First-principles data

crystal, space group, system, method, remark, calculated band-gap energy [eV], experimental value
sodium hydride, "Fm3̄m, No. 225", "(110) slab, 5.1 Å thick layer", DFT (PBE), -, 2.24, -
MgCd₅Te₅Se, "Cm, No. 8", -, PBE0@PBE, -, 2.21, -
rock-salt lead(II) selenide, "Fm3̄m, No. 225", "(001) slab, 12.2 Å thick layer", HSE06@PBE, -, 1.25, "bulk PbSe (halite, Fm-3m): band gap = 0.27 eV"
GeIn2Te4, R3m, "sheet, 1 layer", DFT (LDA), -, 0.00, -
α-cesium chloride, "Pm3̄m, No. 221", "(110) slab, 8.4 Å thick layer", hybrid DFT (HSE06), -, 5.34, bulk CsCl (Pm-3m): band gap = 8.2 eV
Sc₂TaNbO₈, "C222, No. 21", -, hybrid DFT (HSE06), -, 3.74, -
PbSnSe₂, "R3̄m, No. 166", -, HSE06@PBE, "doubtful: the step to a band edge, which was taken from another method's bands, may not hold here", 0.00, -
In4GaAlN6, Cm, "(010) surface, 15.3 Å film", PBE0@PBE, -, 2.29, -
Ga5AlN3As3, Pm, -, DFT (PBEsol), -, 0.00, -
wurtzite BeO, P63mc, "(10-10) surface, 7.0 Å film", GLLB-SC, -, 10.62, bulk BeO (P63mc): band gap = 10.4 eV
ruthenium aluminide, "R3̄m, No. 166", -, DFT (r2SCAN), -, 0.00, "RuAl (Pm-3m): band gap = 0 eV (metallic, no gap)"
iron monosilicide, -, "film, in (001) orientation,, approx. thickness 9 Å, Pd instead of the outermost Fe", r2SCAN+rVV10, doubtful: the gap is so narrow that the bands may be crossed or inverted, 0.11, -
boron nitride, "P6̄m2, No. 187", "free-standing 2D crystal, 2 ML", hybrid DFT (HSE06), "doubtful: differences from other cells or methods may come from unequal k-meshes, smearings or other settings", 5.76, "BN (P-6m2): optical gap = 6.1 eV (film, 1 layer, 10 K, deep-UV reflectance and photoluminescence)"
BiVC2, P63mc, -, DFT (r2SCAN), doubtful: the gap is so narrow that the bands may be crossed or inverted, 0.02, -
SnSi₂GeO₈, "P1̄, No. 2", -, HSE06@PBE, -, 4.40, -
ZrTiSi₂, "Pmn2₁, No. 31", "(100) slab, 5.6 Å thick layer", optB88-vdW, -, 0.00, -